{"formula": "SnCs2Cl2I4", "sg": "I4/mmm", "xc": "DFT (PBE)", "remark": "doubtful", "orientationally averaged effective hole mass (harmonic average) [m₀]": 0.839}
{"formula": "rock-salt TiN", "sg": "Fm-3m", "case": "(110) surface, 4.5 Å film", "xc": "vdW-DF", "average DOS within approximately ±0.2 eV of the Fermi level [states/eV per atom]": 0.541}
{"formula": "cubic palladium diselenide", "case": "Ag_Pd defect, 1/8 substitution", "xc": "DFT (PBE)", "average DOS within approximately ±0.4 eV of the Fermi level [states/eV per atom]": 0.558}
{"formula": "Cd4SeS2Te", "sg": "Pmm2", "xc": "PET-OMat-S (machine-learned potential)", "enthalpy of formation [eV atom⁻¹]": -0.57}
{"formula": "ordered Ge1.25Si0.75C", "sg": "Pm", "case": "Ga_Ge defect (site 2 of 5), 20% Ga substitution", "xc": "DFT (PBE)", "remark": "doubtful", "average of the 2 shortest interatomic distances from the doping site [angstrom]": 2.046, "ΔV/V (per-atom volumes) [%]": -0.181}
{"formula": "GaInCdSe4", "sg": "I-4", "case": "neutral Li_i defect, 35 atoms per supercell", "xc": "DFT (PBE)", "maximum host-atom displacement [angstrom]": 0.161}
{"formula": "InGaO3 (0001) surface", "sg": "R-3", "case": "4.7 Å thick film", "xc": "PBE0@PBE", "calculated electronic band gap [eV]": 3.69, "lab value": "bulk InGaO3 (β-Ga2O3 type, C2/m): band gap 3.3 eV (approximate)"}
{"formula": "MoNbS4", "sg": "Cm", "case": "freestanding sheet, 1 layer thick", "xc": "DFT (PBEsol)", "workfunction [eV]": 6.09}
{"formula": "MoWGeSi3 (010) surface", "sg": "Amm2", "case": "9.2 Å thick film", "xc": "PW91", "workfunction [eV]": 4.36}
{"formula": "ordered AlAs0.75P0.25", "sg": "P-43m", "xc": "DFT (PBE)", "average high-frequency dielectric constant": 9.161}
{"formula": "BiAu2", "sg": "Fd-3m", "case": "neutral v_Bi defect, 24 atoms per supercell", "xc": "r2SCAN meta-GGA", "average DOS within approximately ±0.4 eV of the Fermi level [states/eV per atom]": 0.316}
{"formula": "MoVTi2Si8", "sg": "C222", "xc": "PET-OMat-S (machine-learned potential)", "atomic volume [A^3/atom]": 13.6}
{"formula": "CuCoSi2 (010) surface", "sg": "Pmc2_1", "case": "11.3 Å thick film", "xc": "AM05", "workfunction [eV]": 3.88}
{"formula": "TaHfSi4", "sg": "F222", "xc": "RPBE", "calculated electronic band gap [eV]": 0.00}
{"formula": "SnHf2GeSi2N8", "sg": "Pm", "xc": "GLLB-SC", "remark": "doubtful", "orientationally averaged effective hole mass (harmonic average) [m₀]": 1.590}
{"formula": "HgYCsSe3 (110) surface", "sg": "Cmcm", "case": "12.2 Å thick film", "xc": "rev-vdW-DF2", "calculated electronic band gap [eV]": 1.92, "lab value": "bulk HgYCsSe3 (Cmcm): band gap 2.54 eV (single crystal, (001) face, single-crystal optical absorption)"}
{"formula": "InCr2 (101) surface", "sg": "I4/mmm", "case": "8.6 Å thick film", "xc": "r2SCAN meta-GGA", "E_surf [J m⁻²]": 1.76}
{"formula": "GeSn2N4", "sg": "P2_1/m", "xc": "HSE06@PBE", "calculated Eg^dir [eV]": 1.811}
{"formula": "ordered In0.25Ga0.75Sb", "sg": "P-4m2", "case": "neutral Ga_In defect, 32-atom simulation cell, with respect to the elemental phases", "xc": "DFT (PBEsol)", "ΔEf [eV]": -0.14}
{"formula": "CuY", "case": "thin (110)-oriented layer, approx. thickness 7 Å, Sc instead of the outermost Y", "xc": "rSCAN", "average DOS within approximately ±0.2 eV of the Fermi level [states/eV per atom]": 0.935}
{"formula": "Ta2NbN3", "sg": "P-62m", "case": "(10-10) surface, 9.0 Å film", "xc": "DFT (PBEsol)", "average nearest-neighbor distance [angstrom]": 2.030, "vertical distance between the film's topmost and bottommost nuclei [angstrom]": 8.075, "closest atom–atom distance [angstrom]": 1.958}
{"formula": "WAs", "sg": "I41md", "case": "(110) surface, 4.7 Å film", "xc": "DFT (PBEsol)", "remark": "doubtful: it includes the strain energy of another functional's geometry", "E_surf [J m⁻²]": 1.23}
{"formula": "HfTaN2", "sg": "Amm2", "xc": "r2SCAN meta-GGA", "average DOS within approximately ±0.4 eV of the Fermi level [states/eV per atom]": 0.312}
{"formula": "ordered In0.5Ga0.5N", "sg": "R3m", "case": "Se_N defect (next to 1 Ga and 3 In), 1/14 substitution", "xc": "DFT (PBE)", "calculated energy separation between the highest filled and lowest empty states [eV]": 0.000}
{"formula": "GaIn2Sc3N6", "sg": "P3m1", "xc": "DFT (PBEsol)", "volumetric mass density [g cm⁻³]": 5.124, "average nearest-neighbor distance [angstrom]": 2.068, "lattice parameter a [angstrom]": 3.504, "average bond length from In to its 4 closest atoms [angstrom]": 2.149, "average bond length from Ga to its 4 closest atoms [angstrom]": 2.041}
{"formula": "fcc platinum", "case": "Co_Pt defect, 1/27 substitution", "xc": "DFT (PBE)", "average DOS within approximately ±0.4 eV of the Fermi level [states/eV per atom]": 1.494, "spin polarization ratio near the Fermi energy [%]": -9.47, "net spin magnetization integrated over the cell [μB]": 4.21, "largest local spin magnetic moment μ_spin [μB]": 2.255}
{"formula": "SnSSe", "sg": "Imma", "case": "(110) surface, 5.3 Å film", "xc": "r2SCAN meta-GGA", "calculated electronic band gap [eV]": 1.27, "lab value": "SnSSe (alloy, P-3m1): band gap 1.59 eV (nanostructure, diffuse reflectance)"}
{"formula": "trigonal lithium hexafluorozirconate (10-10) surface", "case": "17.2 Å thick film", "xc": "DFT-LDA", "calculated electronic band gap [eV]": 6.66}
{"formula": "aluminum arsenide (AlAs)", "case": "thin (10-10)-oriented layer, approx. thickness 14 Å, P instead of the outermost As", "xc": "DFT-LDA", "E_vac − E_CBM [eV]": 4.14}
{"formula": "Zn4Cd6S6Te3Se", "sg": "P1", "xc": "PET-OMAD-S (machine-learned potential)", "transverse acoustic velocity vT in polycrystalline form [km s⁻¹]": 1.988, "Debye temperature ΘD from the average sound velocity [K]": 226.8}
{"formula": "Ba2ZrSnO6", "sg": "P4/mmm", "xc": "DFT (PBEsol)", "bulk modulus B [GPa]": 159}
{"formula": "CaSbAsO6", "sg": "P312", "xc": "DFT (PBE)", "remark": "doubtful: it includes the strain energy of another functional's geometry", "formation energy referenced to the P-31m phases of CaSb2O6 and CaAs2O6 [meV/atom]": 16.42}